Within PET-OMAD-S (machine-learned potential), Ba-I is found to have a K_0 of 6 GPa. Experimentally, Ba (Im-3m) has a bulk modulus of 10.3 GPa (bcc, 298 K, annealed).
SiC (Imm2, #44) was studied in PET-OMAD-S (machine-learned potential) (remark: without LO-TO splitting), where its highest Γ-point phonon frequency equals 906 cm⁻¹. Measurements on SiC (3C (zinc blende), F-43m) find a highest zone-centre phonon of 797.5 cm⁻¹ (292 K, FTIR reflectance).
Within DFT-LDA, calcite-type MgCO₃ (-0.8% (10-10) biaxial strain) is found to have an average volume per atom of 9 Å^3/atom. As measured, unstrained MgCO3 (R-3c) has a volume of 9.31 Å³/atom (diffraction).
WMo₂Pt intermetallic (P4/mmm, #123) was studied in DFT (PBE), where its calculated energy gap equals 0.0 eV.
MgZn2O3 (I-4m2) (+4.5% uniaxial strain along [001], other dimensions held) was studied in RPBE+D3, where its m_e* equals 0.22 m0.
CuAl2-type In₂Ag (+1% (001) biaxial strain) was studied in AM05, where its average volume per atom equals 22 Å^3/atom. In the lab, unstrained In2Ag (I4/mcm) shows a volume of 22.17 Å³/atom (diffraction).
Within GW (G0W0 from PBE), α-BeSO₄ is found to have a calculated E_g (direct) of 10.50 eV.
Within DFT-LDA, B1 ScSb is found to have a N(E) within ~0.2 eV of E_F of 0.183 states/eV per atom and an avg. Fermi velocity v_F of 7.018 10⁵ m/s.
Al₃AsSb₂ (P3m1, #156) (-1.5% uniaxial deformation along [0001]) was studied in DFT (PBEsol), where its hole eff. mass (directional harmonic avg.) equals 0.191 m0, its strain energy per atom equals 1.936 meV atom⁻¹ and its longitudinal stress in uniaxial tension (+) or compression (−) equals -1.489 GPa.
Within DFT (PBEsol), Ga₂PN (P-4m2, #115) is found to have an average volume per atom of 15 Å^3/atom.
Within DFT (PBE), Nb₃In intermetallic (Pm-3n, #223) is found to have an average volume per atom of 19 Å^3/atom. In the lab, it shows a volume of 18.64 Å³/atom (diffraction).
Within DFT (PBEsol), magnesium aluminum silicide (MgAlSi) (P4/nmm, #129) is found to have a density of 2.462 g/cc, an average nearest-neighbor distance ⟨d_NN⟩ of 2.627 angstrom, a cell parameter a of 3.980 angstrom, a lattice parameter c of 6.759 angstrom and a ⟨d_NN⟩ (Mg site, 13-fold coordination) of 3.119 angstrom.
zincblende CdSe (F-43m, #216) (-1.6% uniaxial deformation along [001]) was studied in DFT (PBEsol), where its isotropic Poisson ratio (VRH) equals 0.368, its polycrystalline longitudinal sound velocity equals 3.599 km s⁻¹, its transverse acoustic velocity v_T in polycrystalline form equals 1.643 km s⁻¹ and its Debye temperature (elastic) equals 181.2 K. When unstrained CdSe (P63mc) is measured, the Poisson's ratio is 0.37, the longitudinal speed of sound is 3.86 km/s (single crystal, 300 K, piezoelectrically active mode), the transverse speed of sound is 1.54 km/s (single crystal, 300 K, piezoelectrically active shear mode) and the Debye temperature is 181 K.
ordered K₀.₅Li₀.₅F (P4/mmm, #123) was studied in DFT (PBEsol), where its K_0 equals 42 GPa.
Within DFT (PBE), δ′-NbN is found to have an average volume per atom of 11 Å^3/atom. In experiments on it, the volume is 10.55 Å³/atom (diffraction).
Al₃PN₂ (P3m1, #156) was studied in DFT (PBEsol) (remark: without LO-TO splitting), where its highest Γ-point phonon frequency equals 693 cm⁻¹.
tantalum niobium nitride (Ta₂NbN₃) (P-6m2, #187) was studied in PET-MAD-S 1.6 (machine-learned potential), where its lowest zone-center optical phonon frequency (negative if imaginary) equals 119.6 cm⁻¹.
Within revPBE, cubic BAs (F-43m, #216) (-1.5% (001) biaxial strain) is found to have a calculated energy gap of 1.0 eV. In the lab, unstrained BAs (zincblende, F-43m) shows a band gap of 1.82 eV.
Within DFT (r2SCAN), B2 AlCo is found to have a N(E) within ~0.2 eV of E_F of 0.358 states/eV per atom, an avg. Fermi velocity v_F of 3.264 10⁵ m/s, a ħω_p (directional average) of 3.801 eV and a ρ_0λ averaged over transport directions of 19.55 10⁻¹⁶ Ω m².
barium nitride (Ba₂N) (R-3m, #166) (+3% (0001) biaxial strain) was studied in optB88-vdW, where its calculated energy gap equals 0.0 eV. As measured, unstrained Ba2N (R-3m) has a band gap of 0 eV (metallic, no gap).
ordered Sc₀.₅Ga₀.₅N (P3m1, #156) (+1.5% (0001) biaxial strain) was studied in PET-OMat-S (machine-learned potential), where its strain energy per atom equals 3.983 meV atom⁻¹ and its mean in-plane stress (negative in compression) equals 3.140 GPa.
YHg (Pm-3m) was studied in DFT (PBEsol), where its K_0 equals 75 GPa.
KI (Fm-3m) was studied in PBE+D3(BJ), where its calculated energy gap equals 4.2 eV. In experiments on it, the band gap is 6.17 eV.
Within DFT-LDA, α-CaF₂ is found to have a calculated energy gap of 7.0 eV. In the lab, it shows a band gap of 12.11 eV (fluorite, 298 K).